{"compound": "NbO2", "space_group": "C2/m, monoclinic", "method": "PBEsol", "volume [Å³ per atom]": 13.3, "measured": "NbO2 (I41/a): volume 11.68 Å³/atom (diffraction)"}
{"compound": "TiZrPb2O6", "space_group": "P4mm, tetragonal", "method": "PBEsol", "volume [Å³ per atom]": 13.5}
{"compound": "zinc-blende AlAs", "space_group": "F-43m, cubic", "method": "PET-OMat-S (machine-learned potential)", "volume [Å³ per atom]": 23.6, "measured": "volume 22.67 Å³/atom (diffraction)"}
{"compound": "NaLaOSe", "space_group": "R3m", "method": "PBE", "volume [Å³ per atom]": 22.6}
{"compound": "ZrGa3", "space_group": "I4/mmm", "method": "PBE", "volume [Å³ per atom]": 17.6, "measured": "volume 17.21 Å³/atom (diffraction)"}
{"compound": "Ga5P2As3", "space_group": "R3m, rhombohedral", "method": "PBEsol", "volume [Å³ per atom]": 21.6}
{"compound": "VSi", "space_group": "Amm2, orthorhombic", "method": "CHGNet 0.3.0 (machine-learned potential)", "remark": "doubtful: it relaxed to a cell whose proportions differ from the given one's by over 8%", "volume [Å³ per atom]": 13.5}
{"compound": "InSc3N4", "space_group": "Pm-3m, cubic", "method": "MS2", "volume [Å³ per atom]": 11.8}
{"compound": "W3Ta2Ti", "space_group": "P2/m, monoclinic", "method": "EAM (force field)", "volume [Å³ per atom]": 16.8}
{"compound": "perovskite ScLaO3", "method": "MACE-MPA-0 (machine-learned potential)", "volume [Å³ per atom]": 13.5, "measured": "volume 13.31 Å³/atom (diffraction)"}
{"compound": "Hf2GeSiO8", "space_group": "Pm, monoclinic", "method": "vdW-DF2", "volume [Å³ per atom]": 11.4}
{"compound": "L10 AgAu", "space_group": "P4/mmm", "method": "PET-OMat-S (machine-learned potential)", "volume [Å³ per atom]": 17.8}
{"compound": "SnSiGe2", "space_group": "R3m", "method": "PBEsol", "volume [Å³ per atom]": 24.8}
{"compound": "WHfCN", "space_group": "P3m1, trigonal", "method": "PBEsol", "volume [Å³ per atom]": 11.0}
{"compound": "Co2LaAs2", "space_group": "I4/mmm, tetragonal", "method": "PET-OMat-S (machine-learned potential)", "volume [Å³ per atom]": 17.4, "measured": "volume 17.21 Å³/atom (298 K, diffraction)"}
{"compound": "normal spinel SnMg2O4", "method": "PBE+D3(BJ)", "volume [Å³ per atom]": 11.4}
{"compound": "Sn2GeW3O15", "space_group": "Cm", "method": "SevenNet-l3i5 (machine-learned potential)", "volume [Å³ per atom]": 12.7}
{"compound": "V2W2ScHf", "space_group": "Imm2, orthorhombic", "method": "optB88-vdW", "volume [Å³ per atom]": 17.3}
{"compound": "Al2InGa3As6", "space_group": "P31m", "method": "PET-OMAD-S+D3(BJ) (machine-learned potential)", "volume [Å³ per atom]": 22.9}
{"compound": "Ag4SrBaAs4", "space_group": "I4_1/amd, tetragonal", "method": "PET-OMAD-S (machine-learned potential)", "volume [Å³ per atom]": 22.1}
{"compound": "PtK2C2", "space_group": "P-3m1, trigonal", "method": "PET-MAD-S 1.6 (machine-learned potential)", "volume [Å³ per atom]": 23.5}
{"compound": "MgHfO3", "space_group": "R-3", "method": "LDA", "volume [Å³ per atom]": 11.1}
{"compound": "marcasite-type NiSb2", "method": "MACE-MPA-0 (machine-learned potential)", "volume [Å³ per atom]": 21.6, "measured": "volume 20.95 Å³/atom (diffraction)"}
{"compound": "Bi2YLaSe4", "space_group": "P4/mmm, tetragonal", "method": "PBE", "volume [Å³ per atom]": 28.6}